Calculated properties

Compound	Symmetry	System	Method	Remark	Result	expt.
CsPaO3	Fd-3m, #227	(3 1 1) surface	r2SCAN+rVV10	-	surface energy σ 1.13 J m-2	-
NiZr2S4	P-3m1, #164	-	DFT-r2SCAN	-	mean atomic volume 19.4 Å^3/atom	-
CsSnBr2Cl	Pnma, #62	-	DFT-HSE06	-	calculated bandgap energy 3.55 eV	CsSnBr2Cl (alloy, Pm-3m): band gap = 2.1 eV (diffuse reflectance)
RaBaO2	Fd-3m	-	DFT-r2SCAN	-	E_form -2.64 eV atom⁻¹	-
BaLa2C6	I4/mmm	-	r2SCAN+rVV10	-	E_form -0.19 eV atom⁻¹	-
ZnMo2S7	P-42_1m, #113	(1 0 1) surface	r2SCAN+rVV10	perhaps lowered by a distortion	surface energy σ 0.17 J m-2	-
AsSeI	P6_3mc, #186	-	vdW-DF3-opt2	-	E_form -0.15 eV atom⁻¹	-
MgGa2GeO6	R3	-	r2SCAN+rVV10	-	total magnetic moment per atom 0.00 Bohr magnetons per atom	-
UPt2	Cmcm, #63	-	DFT-r2SCAN	-	total magnetic moment per atom 0.00 Bohr magnetons per atom	-
RhCuSn	P6_3/mmc, #194	-	DFT-r2SCAN	-	theoretical density 10.42 g/cc; E_hull (compound itself excluded from the hull) 153 meV per atom; cohesive energy per atom 4.37 eV atom⁻¹; D(EF) 0.36 per eV per atom	-
C14 YMg2	P6_3/mmc, #194	-	DFT-r2SCAN	-	mean atomic volume 26.1 Å^3/atom	volume = 25.47 Å³/atom (diffraction)
chalcopyrite CuAlS2	I-42d	-	HSE06+D3	-	total magnetic moment per atom 0.00 Bohr magnetons per atom	-